| crystal | symmetry | method | remark | volume [Å³/atom] | measured |
|---|---|---|---|---|---|
| RuRh2CoAl4 | C2/m | PET-OMat-S (machine-learned potential) | - | 13.0 | - |
| In2AgCa3 | P4/mmm, no. 123 | r2SCAN meta-GGA | - | 27.2 | - |
| CoBa2B2O6 | C2/m, no. 12 | HSE06 hybrid DFT | not the ground state | 12.7 | - |
| RhLaBa2O6 | Fm-3m, no. 225 | MACE-MPA-0 (machine-learned potential) | - | 16.2 | - |
| Cu2SnS3 (dicopper tin trisulfide) | Cmc21, no. 36 | GGA-PBEsol | - | 19.6 | Cu2SnS3 (Cc): volume = 20.06 Å³/atom (293 K, diffraction) |
| In5AgSb | I4mm, no. 107 | r2SCAN meta-GGA | - | 25.1 | - |
| LaCsTe2 | C2/m, no. 12 | r2SCAN meta-GGA | - | 43.9 | - |
| CdC4N2H4Cl2 | C2/m | PET-OMat-S (machine-learned potential) | - | 14.2 | volume = 12.78 Å³/atom (295 K, diffraction) |
| InTl3Te2 | Cm, no. 8 | GGA-PBEsol | - | 33.5 | - |
| SrTiO3 (STO) | R-3, no. 148 | GGA-PBEsol | - | 13.0 | SrTiO3 (Pm-3m): volume = 11.91 Å³/atom (diffraction) |
| InCoTi2 | C2/m, no. 12 | r2SCAN meta-GGA | - | 16.7 | - |
| Rh4IrNb5 | P4/mmm, no. 123 | PET-OMAD-S (machine-learned potential) | - | 15.4 | - |
| BC2V6 | R-3, no. 148 | GGA-PBEsol | - | 10.7 | - |
| Ta5TiIn2 | I4/mmm | r2SCAN+rVV10+SOC | - | 18.3 | - |
| Ga2CuAsTe2 | F222, no. 22 | rVV10 | - | 27.3 | - |
| IrV2Ti | F-43m, no. 216 | GGA-PBEsol | - | 13.6 | - |
| Ag3NiHf2 | P4mm, no. 99 | PET-OMat-S (machine-learned potential) | - | 17.6 | - |
| Ru3Cr | Pmmn, no. 59 | r2SCAN+rVV10 | - | 12.9 | - |
| RbCuMnS2 | I-4m2 | r2SCAN meta-GGA | - | 21.8 | - |
| Mn3Ge | P63/mmc | GGA-PBEsol | - | 11.5 | - |
| Sn2WTa5 | P-4m2, no. 115 | GGA-PBEsol | - | 17.9 | - |
| Ru2NiCuLa2Ge4 | C222, no. 21 | HSE06 hybrid DFT | - | 18.2 | - |
| CuAlTe2 | I-42d | BEEF-vdW | - | 28.7 | - |
| PbZnPt3Sb | Amm2, no. 38 | HSE12+SOC | - | 19.5 | - |